At the r2SCAN+rVV10 level, the (110) surface of MgCdGe2As4 (#82) shows a surface energy of 0.75 J/m^2.
According to HSE06, Sr2CaMoO6 (P21/c) has a calculated smallest valence-to-conduction band separation at the same k-point of 3.82 eV and a calculated E_g^SOC of 3.78 eV. Measurements on it find a band gap of 2.7 eV (powder, diffuse reflectance) and an optical gap of 2.7 eV (at room temperature, from the onset of optical absorption).
At the r2SCAN+rVV10 level, the (001) surface of K2Pb2Te3 (#62) shows an E_vac − E_VBM of 4.07 eV.
According to PBEsol, Sr2Nb5O9 (#123) has an incompressibility of 198 GPa.
At the r2SCAN level, the (21-34) surface of Sr3WO6 (tristrontium tungstate) (#148) shows an E_vac − E_VBM of 3.93 eV.
According to r2SCAN, from the Fermi surface, Nb5N6 (#193) has an average plasma frequency of 2.74 eV.
According to r2SCAN+rVV10, AgPN2 (#122) has a mass per unit volume of 6.33 g/cc, a decomposition energy ΔE_d (compound minus competing phases) of 86 meV/atom and an atomisation energy per atom of 4.30 eV atom⁻¹.
According to r2SCAN, Ag8H (#225) (nonmagnetic calculation) has a mass per unit volume of 10.11 g/cc, an atomisation energy per atom of 2.72 eV atom⁻¹ and a density of states at the Fermi level of 0.25 per eV per atom.
At the r2SCAN level, TiNiAs2 (#62) shows a net spin moment of 0.00 μB/atom.
At the r2SCAN level, AgIr2O6 (#162) shows a ΔH_f of -0.63 eV atom⁻¹.
According to PBEsol, Hf27Zr26MoN54 (#2) has a net spin moment of 0.00 μB/atom.
According to r2SCAN, Ag2SeO4 (silver selenate) (#70) has a mass per unit volume of 5.77 g/cc, a decomposition energy ΔE_d (compound minus competing phases) of -55 meV/atom and an atomisation energy per atom of 3.34 eV atom⁻¹.
At the r2SCAN+D4 level, Y4Ir2Cl (#166) shows an incompressibility of 47 GPa.
According to r2SCAN, the (11-1) surface of TeSeO4 (#46) (remark: may be polar) has a surface energy of 0.68 J/m^2.
At the r2SCAN+U level, YCoW2O8 (P2) shows an average volume per atom of 11.9 Å³ per atom.
At the HSE06 level, Tl2CdSiTe4 (#121) shows a calculated VBM–CBM gap of 1.06 eV.
At the r2SCAN level, TaPd9Ga2 (#123) shows a net spin moment of 0.00 μB/atom.
At the r2SCAN+rVV10 level, GdI3 (gadolinium iodide) (#12) shows an incompressibility of 11 GPa.
At the r2SCAN level, Ba2Pb(AsO4)2 (R-3m) shows an incompressibility of 82 GPa.
At the r2SCAN level, a neutral missing copper atom in Cu2GeTeS2 (#9) (copper-rich environment) shows an E_f of 0.14 eV.
At the HSE06 level, Mg2GaCr3S8 (#166) shows a calculated smallest valence-to-conduction band separation at the same k-point of 2.37 eV.
At the r2SCAN level, an aluminum interstitial defect in CoNi7Si8 (#2) (remark: with one Ni atom pushed out of its site) shows a relaxation volume of one Al interstitial of 18.6 Å^3.
According to r2SCAN, Pd2Si3 (#194) has a mass per unit volume of 6.27 g/cc, a decomposition energy ΔE_d (compound minus competing phases) of 143 meV/atom, an atomisation energy per atom of 4.71 eV atom⁻¹ and a density of states at the Fermi level of 0.24 per eV per atom.
At the G0W0 from r2SCAN (with r2SCAN's spin-orbit coupling added) level, CaCdSe2 (P-4m2) shows a calculated direct QP gap (G₀W₀+SOC) of 3.08 eV and a calculated G₀W₀+SOC gap difference E_g(direct) − E_g(fundamental) of 0.04 eV.